Computed values

compound, space group, system, method, remark, result, expt.
MgCu3Zn9, P-1, "neutral Zn vacancy (12-fold site), 26-atom cell, from the pure elements", DFT (PBEsol), -, ΔE_f 0.7 eV, -
Sb₃ScSe₆, #8, "V_Sb (q = 0) (site 2 of 3), supercell size: 30 atoms", SCAN+rVV10, -, calculated largest energy gap near the Fermi level 0.621 eV; calculated HOMO-LUMO energy gap ΔE_HL 0.000 eV, -
Au₄Cu₄Ru, #139, -, PET-OMat-S (machine-learned potential), doubtful: it relaxed to a cell whose proportions differ from the given one's by over 8%, ΔE_f 0.1 eV per atom, -
B2 CoSc, -, -, r²SCAN+rVV10, -, mean atomic volume 15 Å³/atom, volume 15.55 Å³/atom (diffraction)
ScInGa2N4, C2/m, "(010) surface, 4.7 Å film", r2SCAN meta-GGA, -, γ_surf 2.3 J m-2, -
Hf2Ti2SSe7, P3m1, "neutral Ti-on-Hf antisite (next to 3 S and 3 Se), 36-atom cell, from the pure elements", HSE06+D3(BJ), doubtful: it includes the strain energy of another functional's geometry, ΔE_f 1.0 eV, -
InLaPd, #189, -, r2SCAN meta-GGA, -, ΔE_f -0.9 eV per atom, -
dibismuth tetroxide (BiO₂), #2, "Re_Bi (6-fold site), 1 of 12 replaced", DD-PBE0, doubtful, calculated largest energy gap near the Fermi level 1.147 eV, undoped BiO2 (C2/c): optical gap 2.0 eV (at an unstated temperature)